When NaAlMoO$_5$ [Cc, no. 9] is calculated with r2SCAN, the ΔH$_f$ is -2.48 eV per atom.

When Sr$_3$Au$_2$O$_6$ [Amm2, no. 38] is calculated with r2SCAN, the ΔH$_f$ is -1.84 eV per atom.

When Zn$_2$SbI [Pna2$_1$, no. 33] is calculated with r2SCAN, the ΔH$_f$ is -0.28 eV per atom.

We ran r²SCAN+rVV10 on Y$_3$C$_4$Cl$_2$ [C2/m, no. 12] and found that its ΔH$_f$ is -1.13 eV per atom.

We ran r²SCAN+rVV10 on OsPdAs$_4$ [Pc, no. 7] and found that its ΔH$_f$ is -0.30 eV per atom.

We ran r²SCAN+rVV10 on FeNiP$_4$ [P2/m, no. 10] and found that its ΔH$_f$ is -0.44 eV per atom.

We ran PBE on Ti$_2$TcPd [Fm-3m, no. 225] and found that its ΔH$_f$ is -0.54 eV per atom.

When TiGeO4 [P2/c] is calculated with r2SCAN, the ΔH$_f$ is -2.54 eV per atom.

In experiments on LiCuO (I4/mmm), the formation enthalpy is -391.1 kJ/mol (powder, 298 K, HCl solution calorimetry at room temperature). We ran r²SCAN+U on LiCuO [I4/mmm, no. 139] and found that its ΔH$_f$ is -1.35 eV per atom.

When L1₂-ordered Pt$_3$Ag is calculated with r2SCAN, the ΔH$_f$ is 0.00 eV per atom.

We ran r²SCAN+rVV10 on In$_3$SbTe$_2$ (IST) [P-3m1, no. 164] and found that its ΔH$_f$ is -0.31 eV per atom.

We ran HSE06 on Ba$_2$SrAsN [Ama2, no. 40] and found that its ΔH$_f$ is -0.86 eV per atom.